Calculated properties

Cu$_{3}$HfTa$_{3}$O$_{11}$ [C2/c] by r2SCAN+U → bulk modulus 193 GPa
SrCaBe$_{4}$Al$_{4}$N$_{8}$ [P4/m] by an estimate of Ce³⁺'s light (PBEsol ΔSCF and a learned potential's force constants, scaled to measurement) → estimated energy of Ce³⁺'s 5d-4f emission 1.96 eV
Nb$_{3}$N(100) slab [Pnma] by r2SCAN meta-GGA → surface energy 2.43 J/m²
Li$_{4}$Zn$_{3}$S$_{5}$ [R3m] by r2SCAN meta-GGA → volume 17.9 Å³ per atom
Ti$_{4}$GaGe$_{3}$Sb$_{3}$Te [Pm] by r2SCAN meta-GGA → energy of formation -0.42 eV per atom
MgSi$_{16}$O$_{32}$ [P2/m] by r2SCAN meta-GGA → density 1.98 g/cm³, energy above competing phases 87 meV/atom, cohesive energy 6.32 eV/atom
Pd$_{3}$Bi$_{2}$S$_{2}$ [I2$_{1}$3] by DFT (PBEsol) → net moment 0.00 μB per atom
ZnAl3SnN5 [I-4] by HSE06 hybrid DFT → theoretical least direct gap 2.37 eV
Fe$_{5}$Co$_{4}$(109) slab [I4/mmm] by r2SCAN meta-GGA → surface energy 2.67 J/m²
Nb$_{2}$OsB$_{2}$(101) slab [P4/mnc] by r2SCAN meta-GGA → work function 4.46 eV
Tl$_{4}$Sr$_{3}$O$_{5}$(100) slab [C2/m] by r2SCAN meta-GGA → ionization potential 5.12 eV
Pt$_{5}$Ge$_{4}$ [I4/m] by DFT (PBEsol) → shear modulus 18 GPa, Young's modulus 52 GPa
Ti$_{4}$AgGa$_{7}$Al$_{4}$ [P-42m] by r2SCAN meta-GGA → energy of formation -0.37 eV per atom
FeNi$_{2}$Rh(001) slab [P4/mmm] by r2SCAN meta-GGA → surface energy 2.52 J/m²
half-Heusler lithium zinc arsenide by r2SCAN+rVV10 → density 4.81 g/cm³, energy above competing phases -123 meV/atom, cohesive energy 2.73 eV/atom [experiment: density 4.58 g/cm³ (zincblende)]
Sc4Mg3CdSb4Te4 [P4/mmm] by r2SCAN+rVV10 → bulk modulus 62 GPa